First-principles data

[r2SCAN+D3(BJ)] 3R-NbS2 (remark: without LO-TO splitting): highest Γ-point phonon frequency = 392 1/cm [measured: highest zone-centre phonon = 450 cm⁻¹ (3-layer polytype, Raman spectroscopy)]
[PET-MAD-S 1.6 (machine-learned potential)] Li2NaInI4 in P2/m (remark: without LO-TO splitting): highest Γ-point phonon frequency = 229 1/cm
[DFT-LDA] CsCl-type TiRu, -4.5% uniaxial strain along [111], other dimensions held (remark: without LO-TO splitting): highest Γ-point phonon frequency = 283 1/cm
[HSE06 hybrid DFT] TlGeI3 in R-3, #148 (remark: without LO-TO splitting): highest Γ-point phonon frequency = 173 1/cm
[HSE06 hybrid DFT] LuZnGa2 in P4/mmm, #123 (remark: without LO-TO splitting): highest Γ-point phonon frequency = 186 1/cm
[PET-OMAD-S (machine-learned potential)] BaMg2O3 in Immm (remark: without LO-TO splitting): highest Γ-point phonon frequency = 515 1/cm
[PET-OMat-S (machine-learned potential)] TiRh2Al3 in P4/mmm, #123 (remark: without LO-TO splitting): highest Γ-point phonon frequency = 367 1/cm
[GGA-PBEsol] HfPtZn in Cmcm, #63 (remark: without LO-TO splitting): highest Γ-point phonon frequency = 223 1/cm